Calculated properties

## HfTiTa₂Ge₂ in I4mm, no. 107
r²SCAN results
volume per atom: 17.7 A^3/atom

## ScCuTe₂ in R3m, no. 160
r2SCAN0 results
remark: doubtful: the step to a band edge, which was taken from another method's bands, may not hold here
calculated band gap: 1.48 eV

## 3R-YCuO₂, -2% [112̄0] uniaxial strain
optB88-vdW results
E_strained − E_unstrained: 3.065 meV per atom
uniaxial stress (+ tensile, − compressive): -3.022 GPa

## GeSiS2Se2 in C2
WC results
effective mass of electrons: 0.73 mₑ

## rock-salt gallium nitride in Fm3̄m, no. 225, -1% [001] uniaxial strain
GGA-PBEsol results
volume per atom: 9.4 A^3/atom
lab value: unstrained GaN (P63mc): volume = 11.52 Å³/atom (diffraction)

## Ni₃PdIn₈ in Pm3̄m, no. 221
r²SCAN results
volume per atom: 20.1 A^3/atom

## Sc3GeSe2 in Immm, -3% uniaxial strain along [100]
HSE results
volume per atom: 20.2 A^3/atom

## Ba₃SrPb₂S₈ in C2, no. 5
HSE results
remark: doubtful
effective mass of electrons: 0.65 mₑ

## VSn in P6/mmm, no. 191
r²SCAN results
E_form: -0.07 eV per atom

## Hg₃SSe₂ in P3m1, no. 156
GGA-PBEsol results
volume per atom: 27.7 A^3/atom

## SrCaPd₂Zn in Imm2, no. 44
PET-OMat-S (machine-learned potential) results
min. optical phonon freq. at Γ (imag. as negative): 82.07 cm⁻¹

## Hf3AgCu2 in P4/mmm
vdW-DF-cx results
remark: doubtful: it includes the strain energy of another functional's geometry
E_form: -0.04 eV per atom

## GaSbTa2O8 in P2
MACE-MPA-0 (machine-learned potential) results
E_form: -2.43 eV per atom

## ScRhZn4 in F-43m, +2.4% uniaxial strain along [001]
GGA-PBEsol results
remark: without LO-TO splitting
highest phonon wavenumber at q = 0 (without LO–TO splitting): 342 cm⁻¹

## V₂Mn₃Al in Cmmm, no. 65, -0.8% [100] uniaxial strain
GGA-PBEsol results
remark: doubtful
near-Fermi-level density of states (DOS, window half-width ≈ 0.2 eV): 0.610 states/eV per atom
spin polarisation in the vicinity of the Fermi level: -72.12 %
maximum spin magnetic moment on a single atom: 1.012 Bohr magnetons
E_strained − E_unstrained: 0.726 meV per atom
uniaxial stress (+ tensile, − compressive): -2.531 GPa

## Hf₃NbC₄ in Pm3̄m, no. 221
PET-OMAD-S (machine-learned potential) results
incompressibility: 248 GPa

## MgSc₂In in P4/mmm, no. 123
BEEF-vdW results
volume per atom: 22.8 A^3/atom

## delta-AuSn in P63/mmc, +1% uniaxial strain along [1-100]
HSE results
calculated band gap: 0.00 eV
lab value: unstrained AuSn (B8_1, P63/mmc): band gap = 0 eV (a metal, no gap)

## In6As5N in P31m, -0.5% biaxial strain in the (10-10) plane
CHGNet 0.3.0+D3(BJ) (machine-learned potential) results
volume per atom: 25.6 A^3/atom

## L10 CoPt in P4/mmm, no. 123, -1% [001] uniaxial strain
optB88-vdW results
calculated band gap: 0.00 eV
lab value: unstrained CoPt (phase not stated): band gap = 0 eV (metallic, no gap)

## Li₃CoO₄ in Cmmm, no. 65, constrained to the Li₃IrO₄ lattice
r²SCAN results
net magnetization: 0.25 μB/atom

## Mg₃Cd₂ZnTe₆ in P4̄m2, no. 115
rev-vdW-DF2 results
calculated min. direct gap: 1.363 eV

## RbKCd₂As₂ in P3̄m1, no. 164, constrained to the RbKCd₂P₂ lattice
PET-OMAD-S (machine-learned potential) results
min. optical phonon freq. at Γ (imag. as negative): 34.59 cm⁻¹

## Ge₃Sn₆C in R3m, no. 160
HSEsol results
calculated band gap: 0.00 eV

## VAl in Cmcm
PET-MAD-S 1.6 (machine-learned potential) results
E_form: -0.16 eV per atom

## Sn3Ge2C in I-4m2, -2% uniaxial strain along [001]
r²SCAN results
mean transverse strain ε_trans: 0.619 %

## K₂CaZrS₄ in P2/m, no. 10
r²SCAN results
volume per atom: 24.8 A^3/atom

## HfW₃ in P4/mmm, no. 123, constrained to the HfNb₃ lattice
OFR2 results
near-Fermi-level density of states (DOS, window half-width ≈ 0.2 eV): 0.978 states/eV per atom
average band velocity magnitude at E_F: 4.871 10⁵ m/s

## Ca₂Co₃Ag in R3̄m, no. 166
r²SCAN results
net magnetization: 0.65 μB/atom

## RhAl₃ in Pm3̄n, no. 223
PET-OMAD-S (machine-learned potential) results
Hill-averaged shear modulus G_H: 80.69 GPa
E_VRH: 201.7 GPa
second-order elastic constant C11: 273.9 GPa
second-order elastic constant C12: 64.58 GPa
second-order elastic constant C44: 67.74 GPa
Poisson's ratio from the Hill-averaged bulk and shear moduli: 0.250

## In₂CdF₄ in I4/mmm, no. 139
r2SCAN+rVV10 results
volume per atom: 16.2 A^3/atom

## ordered IrAl₀.₅Ga₀.₅ in Fm3̄m, no. 225
HSEsol results
volume per atom: 13.3 A^3/atom